DFT results

According to DFT-PBEsol, BAlN₂ (R3m, No. 160) has an average volume per atom of 8 Å³/atom. According to DFT-PBE, 1T-palladium ditelluride has an average volume per atom of 25 Å³/atom. Measurements on it find a volume of 23.90 Å³/atom (113 K, diffraction). According to PET-OMat-S (machine-learned potential), CoSn (Pm3̄m, No. 221) has an average volume per atom of 16 Å³/atom. At the PET-MAD-S 1.6 (machine-learned potential) level, rock salt cadmium monoxide (uniaxial strain ε = +2.4% along [111]) shows an average volume per atom of 13 Å³/atom. In experiments on unstrained CdO (Fm-3m), the volume is 12.94 Å³/atom (diffraction). According to PET-OMat-S (machine-learned potential), Ir₂CS (P6₃/mmc, No. 194) has an average volume per atom of 13 Å³/atom. At the DFT-PBEsol level, fcc copper shows an average volume per atom of 11 Å³/atom. Experiment gives it a volume of 11.60 Å³/atom (diffraction). According to optB86b-vdW, rutile germanium(IV) oxide (P4₂/mnm, No. 136) ((001) in-plane biaxial strain of +1%) has an average volume per atom of 10 Å³/atom. When unstrained GeO2 (P42/mnm) is measured, the volume is 9.22 Å³/atom (diffraction). At the DFT-PBEsol level, TaW2N3 (P-6m2) shows an average volume per atom of 10 Å³/atom. At the DFT-PBEsol level, ScInGaN3 (P3m1) shows an average volume per atom of 11 Å³/atom. At the PET-MAD-S 1.6+D3(BJ) (machine-learned potential) level, zinc-blende AlAs (F-43m) (at 4 GPa) shows an average volume per atom of 21 Å³/atom. When AlAs (F-43m) at ambient pressure is measured, the volume is 22.67 Å³/atom (diffraction). According to DFT-PBEsol, hcp elemental cadmium ((101̄0) in-plane biaxial strain of -0.75%) has an average volume per atom of 21 Å³/atom. Experiment gives unstrained Cd (P63/mmc) a volume of 21.59 Å³/atom (diffraction). According to DFT-PBEsol, breithauptite (NiSb) (P63/mmc) has an average volume per atom of 17 Å³/atom. Measurements on it find a volume of 17.28 Å³/atom (diffraction). At the PET-MAD-S 1.6 (machine-learned potential) level, t-zirconium(IV) oxide shows an average volume per atom of 11 Å³/atom. When it is measured, the volume is 11.16 Å³/atom (diffraction). At the DFT (r2SCAN) level, cubic indium monophosphide (F4̄3m, No. 216) (at 2 GPa) shows an average volume per atom of 25 Å³/atom. Measurements on InP (F-43m) at ambient pressure find a volume of 25.27 Å³/atom (diffraction). According to PBE+D3, B1 sodium fluoride (uniaxial strain ε = -3% along [110]) has an average volume per atom of 12 Å³/atom. In experiments on unstrained NaF (Fm-3m), the volume is 12.44 Å³/atom (303 K, diffraction). At the optB88-vdW level, ordered Ga₀.₅Al₀.₅N (P3m1, No. 156) ((0001) in-plane biaxial strain of +1.2%) shows an average volume per atom of 11 Å³/atom.